Computed values

When Y2ZnIn (space group Fm-3m) is calculated with PBEsol, the volume per atom is 23.8 Å³ per atom.
When SnGe<sub>2</sub>SiSeS<sub>7</sub> (space group #1) is calculated with HSE06, the volume per atom is 25.9 Å³ per atom.
When Ti2WP2 (space group P4/mbm) is calculated with r2SCAN, the volume per atom is 14.1 Å³ per atom.
When CaTa<sub>2</sub>Ru<sub>3</sub> (space group #123) is calculated with mBEEF, the volume per atom is 17.1 Å³ per atom.
We ran rigid-ion Morse (force field) on Si<sub>2</sub>GeO<sub>6</sub> (space group #21) and found that its volume per atom is 14.9 Å³ per atom.
We ran r²SCAN+D3(BJ) on VSn4Se10 (space group C2/m) and found that its volume per atom is 25.3 Å³ per atom.
When MgNi<sub>3</sub> (space group #194) is calculated with PBEsol, the volume per atom is 11.7 Å³ per atom.
We ran PBEsol on V<sub>5</sub>Se<sub>4</sub> (space group #87) and found that its volume per atom is 15.3 Å³ per atom.
When MgLa<sub>2</sub>Zn (space group #225) is calculated with PBEsol, the volume per atom is 27.2 Å³ per atom.
When TlZnCl3 (space group C2/m) is calculated with r2SCAN, the volume per atom is 28.0 Å³ per atom.
When chalcopyrite CuAlS<sub>2</sub> (space group #122) is calculated with r2SCAN, the volume per atom is 18.3 Å³ per atom. Experiment gives it a volume of 18.57 Å³/atom (diffraction).
When KV2Br3Cl3 (space group Cm) is calculated with PBEsol, the volume per atom is 27.7 Å³ per atom.
When YbGd<sub>2</sub>In<sub>3</sub> (space group #164) is calculated with r2SCAN, the volume per atom is 27.0 Å³ per atom.
When Y<sub>7</sub>Ir<sub>2</sub>Te<sub>2</sub> (space group #44) is calculated with PBEsol, the volume per atom is 25.9 Å³ per atom.
We ran r2SCAN on ScBiTe (space group P4/nmm) and found that its volume per atom is 27.5 Å³ per atom.
When BeZnHg3Te5 (beryllium zinc mercury telluride) (space group P1, no. 1) is calculated with PBEsol, the volume per atom is 30.2 Å³ per atom.
We ran r2SCAN on MgSc2SnO6 (space group P-3m1) and found that its volume per atom is 12.3 Å³ per atom.
When Co<sub>2</sub>Pd<sub>3</sub>Mn<sub>4</sub> (space group #12) is calculated with MACE-MPA-0 (machine-learned potential), the volume per atom is 13.8 Å³ per atom.
When U<sub>2</sub>Rh<sub>2</sub>In (space group #127) is calculated with MACE-MPA-0 (machine-learned potential), the volume per atom is 20.7 Å³ per atom.
When Sr2TiRuO6 (space group P4/mmm) is calculated with PBEsol, the volume per atom is 11.8 Å³ per atom.
We ran PBEsol on TaNb<sub>2</sub>Mo<sub>8</sub> (space group #12) and found that its volume per atom is 15.9 Å³ per atom.
We ran HSE06 on Ti<sub>2</sub>Pt<sub>2</sub>InSb (space group #122) and found that its volume per atom is 19.5 Å³ per atom.
When In<sub>3</sub>GaSe<sub>4</sub> (space group #6) is calculated with rev-vdW-DF2, the volume per atom is 28.5 Å³ per atom.
We ran PBEsol on hexagonal close-packed Ni and found that its volume per atom is 10.4 Å³ per atom. In the lab, Ni (Fm-3m) shows a volume of 10.94 Å³/atom (diffraction).